Simulation summary

dravite (NaMg3Al6Si6O18(BO3)3(OH)4) was studied in r2SCAN, where its phonon frequency ω of the mode with the highest Raman intensity equals 3742 1/cm, its percentage of the total Raman spectral area in the strongest line equals 18, its Raman scattering efficiency of the most intense mode equals 12 ×10⁻⁹ per cm per sr, its differential Raman cross section per unit volume summed over all lines equals 67 ×10⁻⁹ per cm per sr and its mean optical dielectric constant equals 2.63. Within r2SCAN, CaGe(PO4)2 (C2/c, monoclinic) is found to have a phonon frequency ω of the mode with the highest Raman intensity of 402 1/cm, a percentage of the total Raman spectral area in the strongest line of 34, a Raman scattering efficiency of the most intense mode of 73 ×10⁻⁹ per cm per sr, a differential Raman cross section per unit volume summed over all lines of 210 ×10⁻⁹ per cm per sr and a mean optical dielectric constant of 2.86. Sr2(CN2)Cl2 (C2/m, monoclinic) was studied in r2SCAN, where its phonon frequency ω of the mode with the highest Raman intensity equals 283 1/cm, its percentage of the total Raman spectral area in the strongest line equals 33, its Raman scattering efficiency of the most intense mode equals 85 ×10⁻⁹ per cm per sr, its differential Raman cross section per unit volume summed over all lines equals 250 ×10⁻⁹ per cm per sr and its mean optical dielectric constant equals 2.95. Within r2SCAN, thallium chlorate (R3m, rhombohedral) is found to have a phonon frequency ω of the mode with the highest Raman intensity of 929 1/cm, a percentage of the total Raman spectral area in the strongest line of 33, a Raman scattering efficiency of the most intense mode of 200 ×10⁻⁹ per cm per sr, a differential Raman cross section per unit volume summed over all lines of 600 ×10⁻⁹ per cm per sr and a mean optical dielectric constant of 3.23. BaAg2S2 (P-3m1, trigonal) was studied in r2SCAN, where its phonon frequency ω of the mode with the highest Raman intensity equals 52 1/cm, its percentage of the total Raman spectral area in the strongest line equals 59, its Raman scattering efficiency of the most intense mode equals 2500 ×10⁻⁹ per cm per sr, its differential Raman cross section per unit volume summed over all lines equals 4200 ×10⁻⁹ per cm per sr and its mean optical dielectric constant equals 6.42. Within r2SCAN, Al4SnO7 (Pmn21) is found to have a phonon frequency ω of the mode with the highest Raman intensity of 151 1/cm, a percentage of the total Raman spectral area in the strongest line of 24, a Raman scattering efficiency of the most intense mode of 52 ×10⁻⁹ per cm per sr, a differential Raman cross section per unit volume summed over all lines of 210 ×10⁻⁹ per cm per sr and a mean optical dielectric constant of 3.04. SrGeV2O8 (C2/c, monoclinic) was studied in r2SCAN, where its phonon frequency ω of the mode with the highest Raman intensity equals 944 1/cm, its percentage of the total Raman spectral area in the strongest line equals 27, its Raman scattering efficiency of the most intense mode equals 220 ×10⁻⁹ per cm per sr, its differential Raman cross section per unit volume summed over all lines equals 800 ×10⁻⁹ per cm per sr and its mean optical dielectric constant equals 3.61. Al5Sb3Te3 (Pmm2, orthorhombic) was studied in r2SCAN+rVV10 and r2SCAN, where its phonon frequency ω of the mode with the highest Raman intensity equals 80 1/cm, its percentage of the total Raman spectral area in the strongest line equals 52, its Raman scattering efficiency of the most intense mode equals 4500 ×10⁻⁹ per cm per sr, its differential Raman cross section per unit volume summed over all lines equals 8500 ×10⁻⁹ per cm per sr and its mean optical dielectric constant equals 8.49. Zn3In2O6 (R3m) was studied in r2SCAN, where its phonon frequency ω of the mode with the highest Raman intensity equals 508 1/cm, its percentage of the total Raman spectral area in the strongest line equals 49, its Raman scattering efficiency of the most intense mode equals 590 ×10⁻⁹ per cm per sr, its differential Raman cross section per unit volume summed over all lines equals 1200 ×10⁻⁹ per cm per sr and its mean optical dielectric constant equals 4.46. Al2SiSe (I-42d, tetragonal) was studied in r2SCAN, where its phonon frequency ω of the mode with the highest Raman intensity equals 315 1/cm, its percentage of the total Raman spectral area in the strongest line equals 60, its Raman scattering efficiency of the most intense mode equals 2600 ×10⁻⁹ per cm per sr, its differential Raman cross section per unit volume summed over all lines equals 4400 ×10⁻⁹ per cm per sr and its mean optical dielectric constant equals 8.94. Ag2CuPO4 (P1, triclinic) was studied in r2SCAN, where its phonon frequency ω of the mode with the highest Raman intensity equals 176 1/cm, its percentage of the total Raman spectral area in the strongest line equals 18, its Raman scattering efficiency of the most intense mode equals 690 ×10⁻⁹ per cm per sr, its differential Raman cross section per unit volume summed over all lines equals 3800 ×10⁻⁹ per cm per sr and its mean optical dielectric constant equals 4.82. Ag5AuF4 (Cm, monoclinic) was studied in r2SCAN, where its phonon frequency ω of the mode with the highest Raman intensity equals 82 1/cm, its percentage of the total Raman spectral area in the strongest line equals 29, its Raman scattering efficiency of the most intense mode equals 4100 ×10⁻⁹ per cm per sr, its differential Raman cross section per unit volume summed over all lines equals 14000 ×10⁻⁹ per cm per sr and its mean optical dielectric constant equals 5.94. LaYS2F2 (P4mm, tetragonal) was studied in r2SCAN, where its phonon frequency ω of the mode with the highest Raman intensity equals 256 1/cm, its percentage of the total Raman spectral area in the strongest line equals 30, its Raman scattering efficiency of the most intense mode equals 110 ×10⁻⁹ per cm per sr, its differential Raman cross section per unit volume summed over all lines equals 350 ×10⁻⁹ per cm per sr and its mean optical dielectric constant equals 5.28. Cu2CdSiSe2S2 (C2, monoclinic) was studied in r2SCAN, where its phonon frequency ω of the mode with the highest Raman intensity equals 302 1/cm, its percentage of the total Raman spectral area in the strongest line equals 31, its Raman scattering efficiency of the most intense mode equals 3000 ×10⁻⁹ per cm per sr, its differential Raman cross section per unit volume summed over all lines equals 9600 ×10⁻⁹ per cm per sr and its mean optical dielectric constant equals 7.55. Cs2CdV2O6Cl2 (Cm, monoclinic) was studied in r2SCAN, where its phonon frequency ω of the mode with the highest Raman intensity equals 950 1/cm, its percentage of the total Raman spectral area in the strongest line equals 23, its Raman scattering efficiency of the most intense mode equals 120 ×10⁻⁹ per cm per sr, its differential Raman cross section per unit volume summed over all lines equals 490 ×10⁻⁹ per cm per sr and its mean optical dielectric constant equals 3.19. Within r2SCAN, ordered PbZr0.5Ti0.5O3 (Cm, monoclinic) is found to have a phonon frequency ω of the mode with the highest Raman intensity of 54 1/cm, a percentage of the total Raman spectral area in the strongest line of 15, a Raman scattering efficiency of the most intense mode of 330 ×10⁻⁹ per cm per sr, a differential Raman cross section per unit volume summed over all lines of 2300 ×10⁻⁹ per cm per sr and a mean optical dielectric constant of 5.79. Experimentally, PbZr0.5Ti0.5O3 (perovskite, P4mm) has an electronic permittivity of 5.64 (film, spectroscopic ellipsometry).